Computed values

trigonal CdIn₂Se₄ [P3̄m1]
functional: HSE06+D3
computed electronic band gap: 0.48 eV
experiment: CdIn2Se4 (P-42m): band gap = 1.55 eV (photocurrent spectral response in a photoelectrochemical cell)